Calculated properties

## Mn4Sb2O9 (Pbam)
PBE+U results
magnetic moment: 1.07 μB/atom

## tetragonal Y₂Hf₂O₅Se₂ (I4/mmm), at a pressure of 4 GPa
GGA-PBEsol results
volume: 16.3 Å³/atom

## tetragonal MgAg₂SiS₄ (I4̄)
MACE-MPA-0 (machine-learned potential) results
volume: 22.2 Å³/atom

## β-quartz GeO2 (P6222)
GGA-PBEsol results
volume: 16.5 Å³/atom
measured: GeO2 (P42/mnm): volume 9.26 Å³/atom (diffraction)

## CSi9 (I-4)
revPBE results
remark: doubtful: it includes the strain energy of another functional's geometry
formation energy: 0.08 eV/atom

## monoclinic Pt₃PdGe₂Si₂ (Pm), at a pressure of 4 GPa
revTPSS results
density of states within about 0.2 eV of the Fermi level: 0.252 states/eV per atom

## orthorhombic Hf₂Zr₃Ti₃Si₈ (Pmm2), at a pressure of 12 GPa
DFT-LDA results
calculated band gap: 0.00 eV

## tetragonal SrHfO3 (I4/mcm)
DFT-LDA results
formation energy: -3.72 eV/atom
measured: SrHfO3 (monoclinic): formation enthalpy -1783.6 kJ/mol (298 K)

## hexagonal Ti₂MoAlC₂ (P6₃mc)
PET-OMat-S (machine-learned potential) results
formation energy: -0.67 eV/atom

## Pt3Zn3AlSi (Amm2)
GGA-PBE results
density: 11.69 g/cm³
mean distance to the nearest neighbour: 2.548 Å
lattice constant a: 3.970 Å
lattice constant b: 8.143 Å
lattice constant c: 7.349 Å
mean distance from the Si site to its 10 nearest neighbours: 2.720 Å

## hexagonal HfGa (P6̄m2)
MACE-MPA-0 (machine-learned potential) results
lowest optical phonon at the zone centre (negative if imaginary): 79.80 cm⁻¹

## tetragonal TiVO₄ (P4̄2₁m), uniaxial strain ∥ [110]: +2%
PET-OMat-S (machine-learned potential) results
volume: 10.6 Å³/atom

## tetragonal Pb₂HfZrO₆ (P4/mmm), at a pressure of 6 GPa
HSE06@PBE results
calculated smallest direct gap: 3.508 eV

## rhombohedral NbCrCSi (R3m), at a pressure of 6 GPa
GGA-PBE results
lattice constant a: 2.969 Å
lattice constant c: 19.14 Å
density: 6.307 g/cm³
mean distance to the nearest neighbour: 2.166 Å
mean distance from the Nb site to its 3 nearest neighbours: 2.170 Å

## vacancy-ordered double perovskite Cs₂TiCl₆, shear strain of +2.25% between the [110] and [001] directions
PET-OMat-S+D3(BJ) (machine-learned potential) results
energy relative to the unstrained cell: 0.334 meV/atom
shear stress: 0.160 GPa

## monoclinic ordered Al₀.₇₅Ga₀.₂₅P (Cm), uniaxially strained by +3.6% along [010], zero transverse strain
HSE06@PBE results
calculated smallest direct gap: 2.183 eV